{"formula": "PbFCl-type samarium oxychloride(1 0 0)", "case": "3.9 Å film", "xc": "r2SCAN", "remark": "doubtful: differences from other cells or methods may come from unequal k-meshes, smearings or other settings", "maximum spin magnetic moment on a single atom [μ_B]": 4.903}
{"formula": "Sr2FeO3Cl", "sg": "No. 129", "xc": "PBEsol", "remark": "not the ground state", "maximum spin magnetic moment on a single atom [μ_B]": 3.202, "observed": "ordered moment = 3.93 μB (for Fe, at 4 K, by neutron diffraction, on a powder)"}
{"formula": "gallium selenide", "case": "neutral Ga vacancy in a sheet, 36-atom cell", "xc": "PBEsol", "maximum spin magnetic moment on a single atom [μ_B]": 0.017}
{"formula": "CsVBr3(11-20)", "sg": "No. 194", "case": "11.2 Å film", "xc": "PBEsol", "remark": "not the ground state", "maximum spin magnetic moment on a single atom [μ_B]": 2.415}